First-principles data

| crystal | space group | system | theory | remark | result | measured |
|---|---|---|---|---|---|---|
| Th6Mn23-type Y6Fe23 | - | - | r²SCAN | - | bulk modulus B_0 117 GPa | - |
| Fe5AlSi4 | P21 | - | r²SCAN | - | bulk modulus B_0 192 GPa | - |
| Y2ScPt | Pnma | - | r²SCAN | - | formation energy from the elements -0.7 eV/atom | - |
| VMo2O6 | P42/mnm | - | r2SCAN+U | - | formation energy from the elements -2.2 eV/atom | - |
| Ni2TiO4 (001) | P4122 | - | r²SCAN | may be polar | γ_surf 1.1 J/m^2 | - |
| BiSc2O2 | I4/mmm | - | r2SCAN+rVV10 | - | theoretical VBM–CBM gap 0.0 eV | - |
| Ca6ThO8 | Fm-3m | - | HSE06 | - | theoretical VBM–CBM gap 5.1 eV | - |
| CaTaO2N | Pmc21 | - | HSE06 | - | theoretical minimum vertical gap between the valence and conduction bands 2.74 eV | CaTaO2N (orthorhombic perovskite, Pnma): band gap 2.4 eV (powder, diffuse reflectance) |
| NaHoTe2 | R-3m | - | the study of doping limits (r2SCAN+rVV10, against HSE06's band edges) | - | n-type Fermi-level limit below E_C -0.567 eV; p-type doping limit above the VBM -0.13 eV | - |
| KZnAs | P63/mmc | neutral Zn vacancy, Zn-rich | r²SCAN | - | formation energy 2.2 eV | - |
| Ga(IO3)3 | P63 | - | HSE06 | - | n-type Fermi surface complexity factor N_v*K* from HSE06 1.1; HSE06 conduction-band effective mass in the light-mass direction 1.02 m₀; m_e* (HSE06, heaviest direction) 1.56 m₀; smallest HSE06-calculated vertical energy difference between the electron band and the next band near the CB edge 0.13 eV; assured electron complexity factor (HSE06) 0.9; assured DOS mass m_d* for electrons from HSE06 1.06 m₀ | - |
| GdCd2Sn | I4/mmm | - | r²SCAN | - | net spin moment 0.0 μB/atom | - |
| TbTa2Os2 | I4/mmm | (103) surface | r²SCAN | - | γ_surf 2.2 J/m^2 | - |
| Pb2ZrTiO6 | I4mm | - | HSE06 | - | theoretical minimum vertical gap between the valence and conduction bands 3.95 eV; theoretical band gap with SOC 3.12 eV; density ρ 7.93 g/cm³; signed distance to the hull of all other phases (positive above) 41 meV per atom | - |
| Mo8BrF47 | I4mm | - | HSE06+D3 | - | volume per atom 18 Å3/atom | - |
| fcc Fe (311) | Fm-3m | - | r²SCAN | - | vacuum work function 4.2 eV | Fe (γ, Fm-3m): work function 4.68 eV (flagged relatively uncertain, photoemission) |